Simulation summary

Compound; Space group; Case; Theory; Remark; Result; measured
Ti4Rh5Al; P4/mmm; (101) facet, 8.6 Å thick layer; hybrid DFT (HSE06); -; workfunction 3.64 eV; -
NaAg3HfS4; P-43m; neutral Hf vacancy, 36-atom cell; DFT (PBEsol); doubtful: the moment doesn't fit the electron count, so bands are partly filled on this k-mesh; "total spin moment per cell 0.668 μ_B; maximum site-projected spin moment 0.075 μ_B"; -
ZnInGaSe3Te; P1; -; HISS; -; "calculated largest energy gap near the Fermi level 2.278 eV; calculated E_gap (HOMO-LUMO) 2.278 eV"; -
Tl2O2ClBr; Pmm2; 2D form, N = 3 layers; PBEsol+D3; doubtful; IP 7.45 eV; -
Ca3RhZn3; P-1; -; DFT (PBEsol); -; near-Fermi-level density of states (DOS, window half-width ≈ 0.4 eV) 0.601 states/eV per atom; -
Mg6Ir2Ag; P-3m1; (0001) facet, 8.5 Å thick layer; r²SCAN+rVV10; -; workfunction 3.36 eV; -
CsKIn2Pb2; P4mm; Cs(K)^0 defect, 24 atoms per supercell; r²SCAN+rVV10; doubtful; near-Fermi-level density of states (DOS, window half-width ≈ 0.4 eV) 0.182 states/eV per atom; -
lacunar spinel V4GeSe8; F-43m; -; DFT (PBEsol); without LO-TO splitting; top zone-centre optical mode 353 1/cm; -
In2AsSb; Pmc21; (110) facet, 15.4 Å thick layer; HSEsol; -; calculated smallest valence-to-conduction band gap at the same k-point 0.856 eV; InAs0.50Sb0.50 (alloy, zinc blende, F-43m): band gap 0.11 eV (film, 5 K, magneto-infrared transmission)
ScZrIrAg; F-43m; -; PET-MAD-S 1.6 (machine-learned potential); -; "polycrystalline shear modulus in the Voigt-Reuss-Hill approximation 37.03 GPa; Young's modulus (Voigt–Reuss–Hill average) 101.6 GPa; C11 177.9 GPa; C12 110.4 GPa; C44 39.37 GPa; Hill-averaged Poisson ratio 0.372"; -
Ni5Sn; Cmmm; (100) facet, 3.7 Å thick layer; PBEsol+SOC; -; "near-Fermi-level density of states (DOS, window half-width ≈ 0.2 eV) 1.564 states/eV per atom; maximum site-projected spin moment 0.491 μ_B; maximum magnitude of the site-projected orbital moment 0.057 μ_B"; -
YSc2Hf3Ir6; Immm; -; HSE12s; -; calculated Eg 0.00 eV; -
Pd4Au5; I4/mmm; (100) facet, 8.5 Å thick layer; DFT (r2SCAN); -; near-Fermi-level density of states (DOS, window half-width ≈ 0.2 eV) 0.750 states/eV per atom; -
Ti3Ta2NbRu6; P4mm; Mo(Ta) defect (site 2 of 2), site fraction 1/4; DFT (PBEsol); -; near-Fermi-level density of states (DOS, window half-width ≈ 0.4 eV) 0.799 states/eV per atom; -
Ga2Al5N7; C2/m; -; PET-MAD-S 1.6+D3(BJ) (machine-learned potential); -; "polycrystalline shear modulus in the Voigt-Reuss-Hill approximation 195.7 GPa; Young's modulus (Voigt–Reuss–Hill average) 468.9 GPa; Hill-averaged Poisson ratio 0.198; vL (polycrystal) 9.983 km/s; vt (polycrystal) 6.125 km/s; Debye temperature from elastic constants 987.4 K"; -
NiZnAs; F-43m; Pd substituting for Ni, 1 in 8; hybrid DFT (HSE06); doubtful: it includes the strain energy of another functional's geometry; substitution energy E_sub -0.22 eV; -